First-principles data

compound, space group, case, functional, remark, volume [Å³/atom], experimental value
ordered Sr0.5Ca0.5O, R-3m, under 4 GPa pressure, r²SCAN, -, 14.9, -
ordered Sn0.125Si0.875, I-42m, -, r²SCAN, -, 21.7, -
Cu2SrO2, I41/amd, under biaxial strain of -1% in the (110) plane, PBE, -, 15.1, -
Al2GaSb3, P3m1, -, PBE, -, 30.3, -
PbC3O8, Immm, -, PBEsol, -, 11.0, -
ScKSTe, R3m, -, LAK, -, 28.1, -
NiPd3Ge2Si2, Pm, under biaxial strain of -1% in the (001) plane, PBEsol, -, 14.4, -
AgMg2Li, Fm-3m, under uniaxial strain of +1.5% in the [111] direction, PBEsol, -, 18.0, -
ordered Mg0.75Zn0.25Te, P-43m, under biaxial strain of -2% in the (111) plane, PBE, -, 32.4, -
Al2Cu2Pt, R3m, -, EAM (force field), doubtful: it relaxed to a cell whose proportions differ from the given one's by over 8%, 14.1, -
PbTiO3, Amm2, -, BLYP, -, 13.8, "PbTiO3 (P4mm): volume = 12.68 Å³/atom (298 K, diffraction)"
rock salt magnesium oxide, -, -, PBE, -, 9.6, volume = 9.44 Å³/atom (diffraction)
Ti4CN3, Cmmm, under biaxial strain of +2% in the (001) plane, PBEsol, -, 9.7, -
ordered Hg0.5Cd0.5Se, P3m1, under 4 GPa pressure, Stillinger-Weber (force field), -, 26.1, -
Ag2La2Ge3O10, I4/mmm, -, LDA, -, 11.6, -
Cu4Ag, C2/m, under biaxial strain of -1% in the (100) plane, EAM (force field), -, 12.9, -
Cu2NF, P-4m2, under biaxial strain of -2.4% in the (001) plane, PET-MAD-S 1.6 (machine-learned potential), -, 11.1, -
Hf6O, P-31c, -, PET-OMat-S (machine-learned potential), -, 19.6, -
PtLi, P-6m2, -, PBE, -, 13.9, volume = 13.62 Å³/atom (diffraction)
HfTiO4, I-4m2, -2% biaxial strain in the (100) plane, SevenNet-0 (machine-learned potential), -, 12.7, -
gray tin (tin), -, -, CHGNet 0.3.0 (machine-learned potential), -, 36.9, volume = 34.19 Å³/atom (diffraction)
Hf4CN, I-4m2, -, PET-OMat-S (machine-learned potential), -, 16.2, -
B1 lead sulfide, -, under 2 GPa pressure, PBE, -, 26.1, PbS (Fm-3m) at ambient pressure: volume = 26.15 Å³/atom (diffraction)
SnGe2SiO8, Pmmn, -, PBEsol, -, 9.7, -
Fe3TeO6, R3, under uniaxial strain of -0.75% in the [0001] direction, SevenNet-0 (machine-learned potential), -, 11.5, -
rock salt germanium selenide, Fm-3m, -, PBEsol, -, 21.4, GeSe (Pnma): volume = 22.57 Å³/atom (diffraction)
Pt7TaSi8, Pm, -, r²SCAN, -, 15.3, -
NiPdSi, F-43m, -, PBE, -, 14.6, -
NiPtCoFe5, P4/mmm, under uniaxial strain of +0.8% in the [010] direction, MACE-MPA-0 (machine-learned potential), -, 12.4, -
CuSrSb, P63/mmc, under uniaxial strain of +1% in the [0001] direction, PBE, -, 26.8, -
Zr3Hf3N4O6, Cm, under uniaxial strain of +1% in the [010] direction, PBE, -, 14.3, -
CsTe2O6, Fd-3m, -, r2SCAN+D4, -, 15.7, "volume = 15.27 Å³/atom (233 K, diffraction)"